Calculated properties

ScBN2 in P3m1 by DFT-PBE → formation energy per atom -0.69 eV per atom
rhombohedral Bi2RuFeO6 in R3 by DFT (r2SCAN) (remark: not the ground state; doubtful: it includes the strain energy of another functional's geometry) → formation energy per atom -1.23 eV per atom
SrTiO3 in P4mm by DFT-PBE → formation energy per atom -3.16 eV per atom [expt.: SrTiO3 (Pm-3m): formation enthalpy = -3.4666 eV/atom (298 K)]
γ-Si3N4 in Fd-3m by DFT-PBEsol → formation energy per atom -1.18 eV per atom [expt.: formation enthalpy = -776 kJ/mol (powder, oxide melt drop solution calorimetry)]
rhombohedral Sn2SiC in R3m by DFT (r2SCAN) (remark: doubtful: it includes the strain energy of another functional's geometry) → formation energy per atom 0.57 eV per atom
L12 Ni3Au by DFT (r2SCAN) (remark: doubtful: it includes the strain energy of another functional's geometry) → formation energy per atom 0.11 eV per atom
Pb2Pd3Ge in R-3m by r2SCAN+SOC (remark: doubtful: it includes the strain energy of another functional's geometry) → formation energy per atom -0.20 eV per atom
tetragonal BaCr2Bi2O in P4/mmm by DFT-PBE → formation energy per atom -0.55 eV per atom
ZrSiC2 in R3m by vdW-DF-cx → formation energy per atom -0.02 eV per atom
Cu2CoF5 in C2/c by PBE+U → formation energy per atom -1.86 eV per atom
trigonal MoSn2S2Se4 in P-3m1 by DFT-PBE (remark: doubtful: it includes the strain energy of another functional's geometry) → formation energy per atom -0.32 eV per atom
monoclinic Cd5SeTe4 in C2/m by DFT-PBE → formation energy per atom -0.32 eV per atom
hexagonal AsVSe4 in P-6m2 by PBE+D3(BJ) → formation energy per atom -0.25 eV per atom
cubic YFeS3 in Pm-3m by DFT-PBEsol → formation energy per atom -0.85 eV per atom
trigonal Cd4HgSe5 in P3m1 by PET-MAD-S 1.6 (machine-learned potential) → formation energy per atom -0.66 eV per atom
cubic FeSe in Fm-3m by rev-vdW-DF2 (remark: not the ground state) → formation energy per atom 0.09 eV per atom [expt.: FeSe (P4/nmm): formation enthalpy = -75.3 kJ/mol (298 K)]
hexagonal Pt2Ge in P63/mmc by DFT (r2SCAN) (remark: doubtful: it includes the strain energy of another functional's geometry) → formation energy per atom -0.21 eV per atom
trigonal Ge2Pb5C5 in P3m1 by rev-vdW-DF2 → formation energy per atom 1.37 eV per atom
trigonal Ba3SrMn4O12 in P-3m1 by DFT-PBE (remark: not the ground state) → formation energy per atom -2.21 eV per atom
cubic CuSe in Fm-3m by vdW-DF-cx → formation energy per atom -0.01 eV per atom [expt.: CuSe (P63/mmc): formation enthalpy = -39.5 kJ/mol (298 K)]
rhombohedral HfTiC2 in R-3m by PET-OMat-S (machine-learned potential) → formation energy per atom -0.89 eV per atom
rhombohedral AgCuNiSn in R3m by DFT-PBEsol → formation energy per atom 0.02 eV per atom
hexagonal Ta2WN3 in P-62m by PET-OMAD-S (machine-learned potential) → formation energy per atom -1.10 eV per atom
kieserite-type MgH2SeO5 in C2/c by DFT (r2SCAN) → formation energy per atom -1.42 eV per atom [expt.: MgH2SeO5 (phase not stated): formation enthalpy = -1298.2 kJ/mol (powder, 298.15 K, solution calorimetry)]
orthorhombic GaBNAs in Pmn21 by DFT-PBEsol → formation energy per atom -0.30 eV per atom
monoclinic PtRuGeSi in Pm by PET-OMat-S (machine-learned potential) → formation energy per atom -0.50 eV per atom
rhombohedral ZnGeN2 in R3m by DFT-PBE → formation energy per atom -0.02 eV per atom
tetragonal Sr2MnFeO6 in P4/mmm by DFT (LDA) (remark: doubtful: it includes the strain energy of another functional's geometry) → formation energy per atom -2.62 eV per atom
orthorhombic Pb3ZrF10 in Pmmm by PET-MAD-S 1.6 (machine-learned potential) → formation energy per atom -3.05 eV per atom
rhombohedral AgInI4 in R-3m by PBE+D3(BJ) → formation energy per atom -0.55 eV per atom
monoclinic In5Ga3Se5S3 in Pm by r2SCAN+rVV10 (remark: doubtful: it includes the strain energy of another functional's geometry) → formation energy per atom -0.67 eV per atom
B2 PdAl in Pm-3m by DFT-PBEsol → formation energy per atom -0.90 eV per atom [expt.: PdAl (phase not stated): formation enthalpy = -180 kJ/mol]